Computed values

Crystal; Space group; Functional; Remark; Result; measured
C20H11NO2; C2/c; r2SCAN+rVV10; -; atomic volume 9.2 Å^3/atom; -
Ba2PrPaO6; P21/c; r2SCAN; -; atomic volume 17.7 Å^3/atom; -
TiNb6Au; Amm2; r2SCAN; -; "Ti–Nb nearest-neighbor distance 2.78 Å; NN Nb–Nb separation 2.80 Å; Ti–Au nearest-neighbor distance 2.82 Å"; -
Rb3Mn2S4; C2/c; r2SCAN+rVV10; -; "average Bader volume of Rb 27.9 Å^3; average Bader volume of Mn 13.2 Å^3; average Bader volume of S 34.6 Å^3"; -
La7ScAl8O24; Pm-3m; r2SCAN; -; "DOS effective mass m_d* of the conduction band 2.5 m_e; effective density of states at the conduction band edge at 300 K 9.8e+19 cm^-3; energy separation to the next conduction band 0.00 eV; valence-band hole effective mass 1.6 m_e; hole DOS mass m_dh 5.9 m_e; 300 K effective density of valence-band states N_V 3.6e+20 cm^-3"; -
C22H14Br2F4N6O2Zn; C2; r2SCAN+rVV10; -; "N–H nearest-neighbor distance 1.02 Å; C–H nearest-neighbor distance 1.08 Å; C–O nearest-neighbor distance 1.22 Å; C–N nearest-neighbor distance 1.32 Å; C–F nearest-neighbor distance 1.35 Å; Zn–N nearest-neighbor distance 2.06 Å"; -
RbLiGeF6; P312; r2SCAN; -; "Ge–F nearest-neighbor distance 1.81 Å; Li–F nearest-neighbor distance 2.03 Å; Rb–F nearest-neighbor distance 2.79 Å"; -
ThGeS4; I41/amd; r2SCAN+rVV10 shifted to the HSE06 gap; -; "calculated absorption onset energy minus bandgap 0.33 eV; energy at which direct absorption first reaches 10 per micrometre 3.18 eV; direct absorption coefficient at 589 nm 0.0055 per μm; maximum theoretical PV efficiency for a 0.5-micrometer-thick absorber (direct absorption only) 14.1 %"; -
ScPSe2S2; P-1; HSE06; -; calculated band-gap energy 2.23 eV; -
MgUI6; P-31m; r2SCAN+rVV10; -; "formation energy relative to the convex hull 18 meV/atom; atomization energy per atom 3.17 eV/atom; ρ_calc 5.14 g cm⁻³; SOC-corrected formation energy -1.089 eV/atom"; -
C5H10CuO6; P21; r2SCAN+rVV10; -; "average QTAIM charge of Cu 1.27 e; average QTAIM charge of H 0.27 e; average QTAIM charge of C 0.68 e; average QTAIM charge of O -1.22 e"; -
TaV4Mo5; P4/mmm; r2SCAN; -; formation enthalpy -0.12 eV/atom; -
YMgAgZn; F-43m; r2SCAN; -; "imaginary part of the interband dielectric function at 3 eV 19; imaginary part of the interband dielectric function at 5 eV 6.0"; -
C6H4AgN5; P-1; HSE06; -; "calculated smallest direct gap 4.07 eV; calculated fundamental gap including spin–orbit effects 3.98 eV"; -
nickel(II) molybdate; P21/c; HSE06; -; calculated smallest direct gap 4.52 eV; NiMoO4 (C2/m): smallest direct gap 2.99 eV (single crystal, 295 K, optical absorption)
TaCo3Ga2; P-3m1; r2SCAN; -; "average Bader volume of Ta 13.1 Å^3; average Bader volume of Co 12.6 Å^3; average Bader volume of Ga 12.2 Å^3"; -
SrIn3Sn; Cmcm; r2SCAN; -; "imaginary part of the interband dielectric function at 3 eV 16; imaginary part of the interband dielectric function at 5 eV 3.5"; -
Mg3IrGa3; C2/m; r2SCAN; metallic, and in good metals electrons carry most of the heat; "B/G 2.72; v_l 4.00 km s⁻¹; shear sound velocity 1.99 km s⁻¹; average sound velocity 2.23 km s⁻¹; Θ_D 251 K; κ_min 0.63 W m⁻¹ K⁻¹"; -
SrCaAu; I4mm; r2SCAN; -; calculated fundamental gap including spin–orbit effects 0.00 eV; -
CaBe(PO4)F; P21/c; r2SCAN with spin–orbit coupling; -; "spin-orbit-induced spin splitting in the valence band 0.00 meV; spin-splitting parameter α of the valence band 0.00 eV Å; spin-splitting energy ΔE (CB) 0.00 meV; conduction band spin splitting parameter α_c 0.00 eV Å"; -
Zr4ZnC2Sb; P-6m2; r2SCAN; -; worst-axis ρ_0λ 28.4 ×10⁻¹⁶ Ω m²; -
NaGdPd2F8; I422; r2SCAN; -; "m* of holes parallel to the (001) plane 23 m_e; effective mass of holes in the c direction 10 m_e"; -
γ-dysprosium(III) hydride; -; r2SCAN; -; "Re(ε) at 633 nm 9.0; ε″(633 nm) 0.40"; -
CaMgPBr; R-3m; r2SCAN+rVV10; -; "m_e* (∥ ab) 0.34 m_e; m_e* along c 2.2 m_e"; -